We ran revTPSS on a sheet of In3AlGa2Se6 and found that its calculated band gap is 2.09 eV.

We ran HSE06 on InAlPAs(112̄0) surface (space group P3m1) (film thickness 6.1 Å) and found that its calculated band gap is 1.73 eV.

As measured, MgO (Fm-3m) has a band gap of 7.7 eV (rock salt). We ran WC on MgO (space group Fm-3m) and found that its calculated band gap is 4.37 eV.

When bulk AgCl (Fm-3m) is measured, the band gap is 3.2 eV (indirect). We ran LDA on rock-salt silver(I) chloride(001) surface (space group Fm3̄m) (film thickness 16.8 Å) and found that its calculated band gap is 0.65 eV.

When MgCdTe₂ (space group P3m1) is calculated with LDA, the calculated band gap is 1.15 eV.

We ran PBEsol on TiVGe2 (space group Pmm2) and found that its calculated band gap is 0.00 eV.

Experiment gives bulk Sb2Se3 (orthorhombic, Pnma) a band gap of 1.2 eV. We ran LDA on a freestanding sheet of rhombohedral antimony(III) selenide (space group R3̄m) (1L) and found that its calculated band gap is 0.48 eV.

Experimentally, bulk GeO2 (hexagonal, quartz type, P3121) has a band gap of 6.6 eV. We ran PBE0@PBE on hexagonal germanium oxide(0001) surface (film thickness 7.6 Å) and found that its calculated band gap is 5.19 eV.

Measurements on GaSe (monolayer, P-6m2) find a band gap of 3.5 eV (monolayer, film, scanning tunnelling spectroscopy). We ran PBE+D3(BJ) on a freestanding sheet of 2H epsilon-gallium(II) selenide (N = 2 layers) and found that its calculated band gap is 1.49 eV.

As measured, Mo0.5W0.5Se2 (monolayer, P63/mmc) has an optical gap of 1.57 eV (monolayer, 300 K, photoluminescence). We ran LDA (VWN) on WMoSe4 (space group P-6m2) and found that its calculated band gap is 0.74 eV.

When ZnSnN₂ (zinc tin nitride) (space group R3m) is calculated with HSE06, the calculated band gap is 0.00 eV.

Measurements on WS2 (monolayer 1H, P63/mmc) find an optical gap of 2.1 eV (monolayer, 78 K, photoluminescence). When a sheet of WS2 (space group P63/mmc) (5 layers) is calculated with RPBE, the calculated band gap is 1.07 eV.

Measurements on Ga0.5In0.5As (alloy) find a band gap of 0.8 eV (polycrystal, 100 K, direct, n = 5e16 to 2.5e18 cm-3, photoconductivity). When InGaAs2 (space group Cm) is calculated with HSE06, the calculated band gap is 0.59 eV.

We ran r2SCAN+D3(BJ) on the (11-20) surface of Sr2N (space group R-3m) (3.8 Å film) and found that its calculated band gap is 0.00 eV.

When a (101̄0)-cut slab of GaN (gallium(III) nitride) (~11 Å thick, outermost Ga replaced by In) is calculated with HSE06@PBE, the calculated band gap is 1.39 eV.

We ran PBEsol on HfZr2Si3N8 (space group P1) and found that its calculated band gap is 2.50 eV.

When Sc₂Ni₂Sn(100) surface (space group P4/mbm) (film thickness 3.5 Å) is calculated with PBEsol, the calculated band gap is 0.00 eV.

We ran PBEsol on WMo (space group Ama2) and found that its calculated band gap is 0.00 eV.

We ran PBEsol on AuScO₂(101̄0) surface (space group P6₃/mmc) (film thickness 13.9 Å) and found that its calculated band gap is 1.87 eV.

We ran HSE06 on a sheet of BiSbSTe2 (space group R3m) (2 layers) and found that its calculated band gap is 0.58 eV.

We ran HSE06@PBE on K₃NaSe₂O₆ (space group P3̄) and found that its calculated band gap is 5.74 eV.

When HfZr₃O₄S₂Te₂ (space group P1) is calculated with LDA, the calculated band gap is 1.38 eV.

Experiment gives bulk SnS2 (4-layer polytype, P63mc) a band gap of 2.22 eV (optical absorption). When a freestanding sheet of 4H-tin(IV) sulfide (N = 4 layers) is calculated with PBE0@PBE, the calculated band gap is 2.73 eV.

When AlN (P63mc) is measured, the band gap is 5.9 eV. We ran PBE0 on wurtzite aluminum nitride (space group P6₃mc) and found that its calculated band gap is 6.11 eV.